Simulation summary

When Zn2GeTe4 (space group I-42m, No. 121) is calculated with DFT (PBEsol), the electron effective mass m* is 0.40 m_e.

When α-As2Te3 (space group C2/m, No. 12) (uniaxial [001] strain of -4.5%) is calculated with DFT-LDA (remark: without LO-TO splitting), the highest-frequency Γ mode without LO–TO splitting is 194 1/cm. Experiment gives unstrained As2Te3 (alpha, monoclinic, C2/m) a highest zone-centre phonon of 200 cm⁻¹ (powder, 300 K, Raman spectroscopy).

When ε1-Cu3Ge (space group Pmmn, No. 59) (under biaxial strain of -0.75% in the (001) plane) is calculated with DFT (r2SCAN), the near-Fermi-level density of states (DOS, window half-width ≈ 0.2 eV) is 0.268 states/eV per atom, the strain energy per atom is 0.843 meV/atom and the mean in-plane normal stress in the tension-positive convention is -1.335 GPa.

When Hf4Al3 (space group P6/mmm) is calculated with optB88-vdW, the mean atomic volume is 19.1 Å³/atom.

We ran HISS on 1T-VSe2 (+1.5% shear deformation between [1-100] and [11-20]) (remark: doubtful: the cells may be in different spin or electronic states, so their differences needn't come from the stated change) and found that its largest local magnetic moment (spin contribution) is 1.529 μB.

When CaHgF4 (space group P4/nmm, No. 129) (periodic 2/2 multilayer) is calculated with DFT (PBEsol) (remark: doubtful), the harmonic mean of the directional hole effective masses is 3.466 m_e.

We ran hybrid DFT (HSE06) on NiSiO3 (space group R3c, No. 161) and found that its calculated energy band gap is 5.15 eV.

When SrGeNb2O8 (space group C2/m) (-3% biaxial strain in the (001) plane, other dimensions held) is calculated with DFT (PBEsol) (remark: without LO-TO splitting), the highest-frequency Γ mode without LO–TO splitting is 898 1/cm.

We ran DFT (PBEsol) on Na3NbS2Se2 (space group Fmm2, No. 42) and found that its frequency of the lowest Γ-point optical mode (negative values denote imaginary frequencies) is 61.71 1/cm, its ⟨ε_∞⟩ is 5.943 and its mean long-wavelength refractive index is 2.438.

We ran PET-OMat-S (machine-learned potential) on Ni4N (space group Pm-3m, No. 221) and found that its frequency of the lowest Γ-point optical mode (negative values denote imaginary frequencies) is 116.2 1/cm.

When TiMoGe2Si2 (space group Amm2, No. 38) is calculated with rev-vdW-DF2, the calculated energy band gap is 0.00 eV.

We ran evGW0@PBEsol on PdPbCl6 (space group R-3m, No. 166) and found that its calculated energy band gap is 2.67 eV.

We ran HSE06+D3 on Pb2CdI6 (space group P-31m, No. 162) and found that its frequency of the lowest Γ-point optical mode (negative values denote imaginary frequencies) is 16.92 1/cm.

We ran DFT-LDA on Ba3BSbO3 (space group P63/mmc, No. 194) (keeping the Sr3BSbO3 lattice) and found that its calculated direct gap E_g,dir is 1.427 eV.

When VO3 (space group R-3m, No. 166) is calculated with DFT (r2SCAN), the calculated energy band gap is 0.00 eV.

We ran SG4 on Sr3CaSe8 (space group P2) (+2.4% uniaxial strain along [001]) and found that its calculated direct gap E_g,dir is 0.351 eV.